DFT results

| formula | space group | system | functional | remark | result | observed |
|---|---|---|---|---|---|---|
| rhombohedral MgZnO<sub>2</sub> | R-3m | -4.5% (0001) biaxial strain | r2SCAN | - | mean electronic relative permittivity 3.643 | - |
| WC-type TaN | - | - | AM05 | - | volume 10.6 Å³ per atom | volume 10.78 Å³/atom (diffraction) |
| BaZnOS | Cmcm | -3% uniaxial strain along [100], other dimensions held | HSE06 | - | calculated band gap 3.41 eV | unstrained BaZnOS (Cmcm): optical gap 3.9 eV (give or take 0.3, at an unstated temperature, by diffuse-reflectance spectroscopy) |
| SrCd2As2 | P-3m1 | +2.4% biaxial strain in the (0001) plane | GW (G0W0 from PBE) | doubtful: the step to a band edge, which was taken from another method's bands, may not hold here | calculated band gap 0.49 eV | - |